Simulation summary

formula  symmetry  system  functional  result  observed
cubic AlZnAgSc  F-43m  in the ScCuZnAl lattice  HSE06  near-Fermi-level density of states (DOS, window half-width ≈ 0.2 eV) 0.237 states/eV per atom; mean carrier speed at the Fermi energy 9.839 10⁵ m/s  -
hexagonal Ga2Sc  P6/mmm  -  LDA  near-Fermi-level density of states (DOS, window half-width ≈ 0.2 eV) 0.384 states/eV per atom; mean carrier speed at the Fermi energy 5.694 10⁵ m/s  -
trigonal Al2Cu2MgBa  P-3m1  -  HSE06  near-Fermi-level density of states (DOS, window half-width ≈ 0.2 eV) 0.379 states/eV per atom; modulus of rigidity (Hill average) 30.54 GPa; E_VRH 76.24 GPa; elastic modulus C11 106.5 GPa; elastic modulus C12 28.85 GPa; elastic modulus C13 23.92 GPa  -
tetragonal Al2IrMo5  P-4m2  -  HSE06  near-Fermi-level density of states (DOS, window half-width ≈ 0.2 eV) 0.483 states/eV per atom  -
cubic CuTi3  Fm-3m  -  PBEsol  near-Fermi-level density of states (DOS, window half-width ≈ 0.2 eV) 1.572 states/eV per atom; mean carrier speed at the Fermi energy 1.964 10⁵ m/s; spin polarization ratio near the Fermi energy -8.31 %; modulus of rigidity (Hill average) 25.36 GPa; E_VRH 70.86 GPa; elastic modulus C11 123.0 GPa  -
cubic In2NiPd  Fm-3m  -  HSE12s  near-Fermi-level density of states (DOS, window half-width ≈ 0.2 eV) 0.279 states/eV per atom; mean carrier speed at the Fermi energy 12.37 10⁵ m/s  -
tetragonal ZnAgHf  P4/nmm  -  r2SCAN  near-Fermi-level density of states (DOS, window half-width ≈ 0.2 eV) 0.468 states/eV per atom; ħω_p (directional average) 4.598 eV; in-plane Drude plasma frequency 4.650 eV; bare c-axis plasma frequency ω_p,c 4.493 eV; product of resistivity and electron mean free path, averaged over directions 13.68 10⁻¹⁶ Ω m²; ab-plane ρ × λ 13.11 10⁻¹⁶ Ω m²  -
tetragonal GaInCu2  P4/mmm  in the Ir2InGa lattice  HSE12s  near-Fermi-level density of states (DOS, window half-width ≈ 0.2 eV) 0.248 states/eV per atom; mean carrier speed at the Fermi energy 11.91 10⁵ m/s  -
Cu3Ag  I4/mmm  -  optB88-vdW  near-Fermi-level density of states (DOS, window half-width ≈ 0.2 eV) 0.290 states/eV per atom; mean carrier speed at the Fermi energy 11.06 10⁵ m/s  -
tetragonal Pt2Mo5Ta  P-4m2  -  r2SCAN  near-Fermi-level density of states (DOS, window half-width ≈ 0.2 eV) 1.023 states/eV per atom  -
trigonal CoFeRe  P3m1  -  PBEsol  near-Fermi-level density of states (DOS, window half-width ≈ 0.2 eV) 1.195 states/eV per atom; mean carrier speed at the Fermi energy 3.224 10⁵ m/s; spin polarization ratio near the Fermi energy -10.76 %; modulus of rigidity (Hill average) 113.9 GPa; E_VRH 297.3 GPa; elastic modulus C11 459.5 GPa  -
BaSrGaGe  Amm2  -  HSE06  near-Fermi-level density of states (DOS, window half-width ≈ 0.2 eV) 0.355 states/eV per atom; mean carrier speed at the Fermi energy 3.860 10⁵ m/s; modulus of rigidity (Hill average) 21.75 GPa; E_VRH 52.64 GPa; Poisson's ratio from the Hill-averaged bulk and shear moduli 0.210; polycrystalline longitudinal sound velocity 3.568 km s⁻¹  -
MgCeSn  I4/mmm  -  LDA+SOC  near-Fermi-level density of states (DOS, window half-width ≈ 0.2 eV) 3.332 states/eV per atom; largest single-site spin moment (m_max) 0.665 Bohr magnetons; max. abs. orbital moment on a single atom 0.815 Bohr magnetons  MgCeSn (Pnma): ordered moment = 1.45 μB (for Ce, 2 K, neutron powder diffraction)
Zr3WIn2C2  P3m1  -  LDA (VWN)  near-Fermi-level density of states (DOS, window half-width ≈ 0.2 eV) 0.359 states/eV per atom  -
Rh7Al  Fm-3m  -  OFR2  near-Fermi-level density of states (DOS, window half-width ≈ 0.2 eV) 0.960 states/eV per atom  -
orthorhombic Ni4YSi  Cmmm  in the YNi4Al lattice  HSE06  near-Fermi-level density of states (DOS, window half-width ≈ 0.2 eV) 0.432 states/eV per atom  -
monoclinic NbSc4Te4  C2/m  -  vdW-DF-cx  near-Fermi-level density of states (DOS, window half-width ≈ 0.2 eV) 0.782 states/eV per atom  -
epsilon1-Cu3Ge  -  +1% (010) biaxial strain  r2SCAN  near-Fermi-level density of states (DOS, window half-width ≈ 0.2 eV) 0.268 states/eV per atom; elastic strain energy 1.415 meV per atom; average in-plane normal stress (+ tensile, − compressive) 1.704 GPa  -
hexagonal AlSb  P63/mmc  -1% (0001) biaxial strain  rMS-RPBEl  near-Fermi-level density of states (DOS, window half-width ≈ 0.2 eV) 0.363 states/eV per atom; mean carrier speed at the Fermi energy 7.780 10⁵ m/s; average in-plane normal stress (+ tensile, − compressive) -0.648 GPa  -
trigonal CuAuLu2Ge2  P3m1  in the Y2AuCuGe2 lattice  r2SCAN  near-Fermi-level density of states (DOS, window half-width ≈ 0.2 eV) 0.185 states/eV per atom; ħω_p (directional average) 1.676 eV; in-plane Drude plasma frequency 1.840 eV; product of resistivity and electron mean free path, averaged over directions 76.21 10⁻¹⁶ Ω m²; ab-plane ρ × λ 66.31 10⁻¹⁶ Ω m²  -
orthorhombic PbGe  Pmm2  in the SnGe lattice  AM05  near-Fermi-level density of states (DOS, window half-width ≈ 0.2 eV) 0.177 states/eV per atom  -
tetragonal FeSb2  I4/mcm  -  r2SCAN  near-Fermi-level density of states (DOS, window half-width ≈ 0.2 eV) 0.462 states/eV per atom; spin polarization ratio near the Fermi energy -25.40 %; largest single-site spin moment (m_max) 2.848 Bohr magnetons  -
tetragonal Pd5Rh  P4/mmm  -2% (100) biaxial strain  TM  near-Fermi-level density of states (DOS, window half-width ≈ 0.2 eV) 1.907 states/eV per atom; elastic strain energy 11.48 meV per atom; average in-plane normal stress (+ tensile, − compressive) -6.159 GPa  -
tetragonal CdAg5Sr  I-4m2  in the SrAg5In lattice  AM05  near-Fermi-level density of states (DOS, window half-width ≈ 0.2 eV) 0.411 states/eV per atom  -